Within PBEsol, VMo2 (No. 12) is found to have an atomic volume of 14.5 Å3/atom. Co2Fe (No. 15) was studied in PBEsol, where its min. optical phonon freq. at Γ (imag. as negative) equals 94.21 1/cm. Within PET-MAD-S 1.6 (machine-learned potential), CaPt3P (No. 99) is found to have a min. optical phonon freq. at Γ (imag. as negative) of 80.78 1/cm. Ca2AuN (No. 160) was studied in PET-MAD-S 1.6 (machine-learned potential), where its elastic modulus C44 equals 30.08 GPa, its VRH Poisson's ratio equals 0.281, its v_L (polycrystal) equals 4.156 km s⁻¹, its isotropic aggregate V_S equals 2.294 km s⁻¹ and its Debye temperature derived from elastic moduli equals 279.9 K. Within PET-OMat-S+D3(BJ) (machine-learned potential), SrCa2Se3 (P-3m1) is found to have an elastic modulus C44 of 41.45 GPa, a VRH Poisson's ratio of 0.230, a v_L (polycrystal) of 4.719 km s⁻¹, an isotropic aggregate V_S of 2.794 km s⁻¹ and a Debye temperature derived from elastic moduli of 307.5 K. Within HSE06, Ag2CdGeSeTe3 (No. 8) (+2% uniaxial deformation along [100], cell otherwise fixed) is found to have a theoretical energy band gap of 0.58 eV. Within HSE06, InSnSb2 (No. 166) is found to have a ΔH_f of 0.01 eV/atom. Within SOGGA, SrRh3Sn2 (P6mm) is found to have a ΔH_f of -0.56 eV/atom. In3PAs2 (No. 44) was studied in GFN1-xTB (tight binding), where its atomic volume equals 27.5 Å3/atom. Within optB86b-vdW, WHfO4 (No. 44) (lattice fixed to that of WTiO4) is found to have a mean density of states in a window of roughly ±0.2 eV centred on E_F of 0.254 states/eV per atom. Within PET-OMat-S (machine-learned potential), WP2 (C2/m) (-3% biaxial strain in the (100) plane) is found to have a min. optical phonon freq. at Γ (imag. as negative) of 138.8 1/cm. As measured, unstrained Ba2CdTeO6 (Fm-3m) has a highest zone-centre phonon of 745 cm⁻¹ (powder, Raman). Within PBEsol, Ba2CdTeO6 (No. 148) ((0001) plane strained biaxially by +3.6%, remaining dimensions unchanged) (remark: without LO-TO splitting) is found to have a highest optical phonon frequency at Γ of 625 1/cm. Within PBEsol, BaRh2GaAs (I4mm) is found to have a B_0 of 72 GPa. Within LDA, BSe (R-3m) (at 1.5 GPa) is found to have a theoretical energy band gap of 1.43 eV. LaIrZn (No. 187) (ε_[1-100] = +1.6%, uniaxial) was studied in PET-MAD-S 1.6 (machine-learned potential), where its min. optical phonon freq. at Γ (imag. as negative) equals 55.66 1/cm. Within PBEsol, Ir2CuZn (No. 99) (ε_[100] = +1.5%, uniaxial) is found to have an atomic volume of 13.3 Å3/atom. Within r2SCAN+rVV10, ZrCoGe (No. 129) is found to have a mean density of states in a window of roughly ±0.2 eV centred on E_F of 0.755 states/eV per atom. Ba3SrTa2S9 (No. 164) was studied in MACE-MPA-0 (machine-learned potential), where its atomic volume equals 27.5 Å3/atom. Al7P4Sb3 (R3m) was studied in PET-OMAD-S (machine-learned potential) (remark: without LO-TO splitting), where its highest optical phonon frequency at Γ equals 433 1/cm. BaCaIrAgN (Imma) was studied in PBEsol, where its min. optical phonon freq. at Γ (imag. as negative) equals 12.07 1/cm. BaHfRhP2 (No. 22) was studied in PBEsol, where its mean density of states in a window of roughly ±0.4 eV centred on E_F equals 0.410 states/eV per atom and its maximum zone-centre phonon frequency ω_max of the modelled cell equals 350.4 1/cm. Within BLYP+U, BeZn2Te3 (No. 44) is found to have a static dielectric constant of 11.7. Within r2SCAN, MoVTe4 (P-6m2) (-3% uniaxial strain along [1-100]) is found to have a net magnetic moment μ of 0.17 μB per atom. Within HSE06, RbCu3OSe (No. 156) is found to have a mass per unit volume of 4.128 g/cc, an average nearest-neighbour interatomic distance of 2.197 Å, a cell length a of 5.370 Å, a unit-cell edge length c of 5.979 Å and an average O-site bond length (3 nearest neighbors) of 1.866 Å.